First-principles data

Zr2Ti2NbN5 (C2/m), (100) surface, 13.6 Å film
functional: DFT-PBE
work function φ: 4.13 eV

tetragonal YRu2Si2 (No. 139), La incorporated on the Y sublattice, sublattice concentration 1/5
functional: DFT-r2SCAN
density of electronic states g(E) within roughly 0.4 eV on either side of the Fermi level: 0.460 states/eV per atom

tetragonal Na2Ti2Sb2O (No. 139)
functional: DFT-PBE
density of electronic states g(E) within roughly 0.4 eV on either side of the Fermi level: 0.483 states/eV per atom

trigonal ScInGaN3 (No. 156), (11-20) surface plane, d_slab = 9.5 Å
functional: DFT-PBE
electron affinity (EA): 4.39 eV

YNbSe6, sheet
functional: DFT-PBEsol
remark: doubtful
work function φ: 5.51 eV

orthorhombic MnFe2Co (No. 44), (010) surface plane, d_slab = 4.0 Å
functional: DFT-PBE
remark: doubtful
density of electronic states g(E) within roughly 0.2 eV on either side of the Fermi level: 1.094 states/eV per atom
spin polarization P close to the Fermi level: -36.12 %

In2GaP2As (Imm2), (010) surface, 18.3 Å film
functional: DFT-r2SCAN
electron affinity (EA): 3.83 eV

VAsBr (P3m1), sheet, 1 layer
functional: DFT (LDA)
density of electronic states g(E) within roughly 0.2 eV on either side of the Fermi level: 1.115 states/eV per atom
spin polarization P close to the Fermi level: 51.22 %
maximum atom-resolved spin moment: 0.655 Bohr magnetons

cubic AuCd3 (No. 221)
functional: DFT-PBE
calculated energy gap: 0.00 eV

cubic potassium hexafluoropalladate(IV) (No. 225)
functional: DFT-PBEsol
average electron effective mass: 1.98 m_0

orthorhombic Ge2SeS (No. 26), sheet, 2-layer
functional: rev-vdW-DF2
remark: doubtful
E_vac − E_VBM: 4.76 eV
measured: Ge2SeS (alloy, Pnma): ionisation energy = 5.6 eV (XPS)

monoclinic Zn2TeSe (No. 5)
functional: DFT-PBEsol
cell parameter a: 5.864 Å
b lattice parameter: 5.864 Å
unit-cell parameter c: 5.843 Å
theoretical density: 5.576 g/cm³
nearest-neighbor distance averaged over all atoms: 2.507 Å
average distance from Te to its 4 nearest neighbors: 2.599 Å

rhombohedral In2SeS (No. 160), sheet, 4-layer
functional: DFT (LDA)
remark: doubtful
E_vac − E_VBM: 6.06 eV

MoW3O8 (P-6m2)
functional: PET-OMAD-S+D3(BJ) (machine-learned potential)
volume: 11.3 Å³ per atom

orthorhombic WMoN2 (No. 25), neutral vacant N site (next to 2 Mo and 4 W), supercell size: 32 atoms
functional: DFT-PBE
mean outward relaxation of the nearest neighbours around the defect: -0.025 Å
largest atomic shift in the host crystal: 0.057 Å

trigonal BaSr2Hg3 (No. 164)
functional: SevenNet-l3i5 (machine-learned potential)
formation energy per atom: -0.54 eV atom⁻¹